Calculated properties

| compound | space group | experimental value | theory | volume per atom [A^3/atom] |
|---|---|---|---|---|
| BiAgSeS | P3m1, No. 156 | - | r2SCAN | 26.1 |
| cubic ZnTe | - | volume 28.22 Å³/atom (diffraction) | PBEsol+U | 28.1 |